First-principles data

HSE06 hybrid DFT gives tetragonal AgCu2Ti (space group I-4m2) a theoretical band gap of 0.00 eV.
AM05 gives orthorhombic Rb2IBrF2 (space group Cmcm) a hole mass (harmonic mean over directions) of 1.712 m_e.
DFT-LDA gives tetragonal CdAg (space group P4/nmm) a density of states within about 0.2 eV of the Fermi level of 0.246 states/eV per atom and a mean Fermi velocity of 12.93 10⁵ m/s.
r2SCAN+D3(BJ) predicts that trigonal ZnAt2 (space group P-3m1) (remark: without LO-TO splitting) has a top optical phonon of 147 cm⁻¹.
PET-OMat-S (machine-learned potential) gives tetragonal CoIrNi4Cu2 (space group I4/mmm) a transverse speed of sound in a polycrystal of 2.821 km/s and an elastic Debye temperature of 414.9 K.
DD-RSH-CAM gives orthorhombic Sn3MgO4 (space group Amm2) (+3% shear strain between [010] and [100]) a theoretical band gap of 1.78 eV.
HSE06 hybrid DFT predicts that tetragonal Ag2ZnSnS4 (space group I-42m) has a theoretical band gap of 1.40 eV.
DFT-LDA predicts that trigonal W2CrSi2C5 (space group P3m1) (remark: doubtful: it includes the strain energy of another functional's geometry) has an energy of formation of 0.35 eV per atom.
DFT-LDA predicts that HfRhPdSn (space group F-43m) has a lowest optical phonon at the zone centre (negative if imaginary) of 65.07 cm⁻¹.
r2SCAN meta-GGA gives orthorhombic InAl3P3As (space group Amm2) (at 1 GPa) a volume of 22.0 Å³ per atom.
PBEsol+DMFT gives full-Heusler TaFe2Al (space group Fm-3m) a largest lasting moment of a d shell in the paramagnet of 0.057 μB and a largest instantaneous moment of a d shell of 1.616 μB.
DFT-LDA predicts that orthorhombic SnSi3 (space group Cmcm) has a density of states within about 0.2 eV of the Fermi level of 0.122 states/eV per atom.
DFT (PBEsol) predicts that cristobalite-type PNO (space group I212121) (+1.6% uniaxial strain along [100]) (remark: without LO-TO splitting) has a top optical phonon of 1258 cm⁻¹.
PET-MAD-S 1.6+D3(BJ) (machine-learned potential) gives rhombohedral Ga7As3Sb4 (space group R3m) (remark: without LO-TO splitting) a top optical phonon of 272 cm⁻¹.
r2SCAN meta-GGA gives monoclinic Pd8SnGe (space group C2/m) a density of states within about 0.4 eV of the Fermi level of 0.435 states/eV per atom, a highest zone-centre vibration of the computed cell of 251.7 cm⁻¹ and an energy of mixing from Pd4Sn and Pd4Ge in the Cmmm structure of 17.60 meV/atom.
r2SCAN meta-GGA gives monoclinic Sc3In3Ga2N8 (space group P2/m) (+1.2% biaxial strain in the (010) plane) a theoretical smallest direct gap of 1.862 eV.
r2SCAN meta-GGA predicts that monoclinic LiSn2I5 (space group C2) (+2% uniaxial strain along [100]) (remark: without LO-TO splitting) has a top optical phonon of 207 cm⁻¹.
rVV10 gives monoclinic In2Te5 (space group C2/m) a theoretical band gap of 0.47 eV.
r2SCAN meta-GGA predicts that tetragonal LiCa2PSe (space group P4/mmm) (-4.5% biaxial strain in the (001) plane) has a lattice constant a of 5.170 Å, a lattice constant c of 4.488 Å, a density of 2.728 g/cm³, a mean distance to the nearest neighbour of 2.616 Å, a shortest distance from Ca to its first shell of neighbours of 2.585 Å and a longest distance from Ca to its first shell of neighbours of 2.585 Å.
DFT (PBEsol) gives Cu3AsSe4 (space group P-43m) a volume of 21.0 Å³ per atom.
r2SCAN meta-GGA predicts that monoclinic Sr2CaPbTe4 (space group P2/m) has a lowest optical phonon at the zone centre (negative if imaginary) of 41.10 cm⁻¹, a mean electronic relative permittivity of 7.013 and a long-wavelength refractive index (mean over directions) of 2.648.
r2SCAN meta-GGA gives tetragonal Cd2HgSe3 (space group P-4m2) a volume of 29.1 Å³ per atom.
HSE06 hybrid DFT gives hexagonal Zr3PtCu2Al3 (space group P-62m) (remark: without LO-TO splitting) a top optical phonon of 352 cm⁻¹.
MACE-MPA-0 (machine-learned potential) predicts that tetragonal LaTi2NiPd (space group I4mm) (remark: without LO-TO splitting) has a top optical phonon of 210 cm⁻¹.
EAM (force field) gives orthorhombic Ti2Co2Ag (space group Immm) (remark: doubtful: it relaxed to a cell whose proportions differ from the given one's by over 8%) a volume of 15.6 Å³ per atom.
r2SCAN meta-GGA gives trigonal GaAl2P3 (space group P3m1) (-2.4% uniaxial strain along [0001], other dimensions held) a theoretical smallest direct gap of 2.356 eV.
r2SCAN meta-GGA predicts that Ag2ZnSiO4 (space group Pc) (+3% biaxial strain in the (001) plane) has an energy relative to the unstrained cell of 7.872 meV/atom and a mean in-plane stress, positive in tension of 3.235 GPa.
GFN1-xTB (tight binding) predicts that hexagonal BN (space group P-6m2) (-3% uniaxial strain along [1-100]) (remark: without LO-TO splitting) has a top optical phonon of 1339 cm⁻¹. Experimentally, unstrained BN (hexagonal, P63/mmc) has a highest zone-centre phonon of 1370 cm⁻¹ (Lorentz oscillator parameters from literature infrared data).
PET-MAD-S 1.6 (machine-learned potential) gives monoclinic MgHgS2 (space group C2/m) an energy of formation of -0.93 eV per atom.
vdW-DF-C09 gives tetragonal CsSr2SbO (space group P4/mmm) a lowest optical phonon at the zone centre (negative if imaginary) of -56.43 cm⁻¹.
HSE06 hybrid DFT predicts that orthorhombic WHfO4 (space group Imm2) (on the lattice of WTiO4) has a density of states within about 0.2 eV of the Fermi level of 0.203 states/eV per atom.
r2SCAN+SOC gives monoclinic Ca4PBiBr2 (space group P2/m) an energy of formation of -1.65 eV per atom.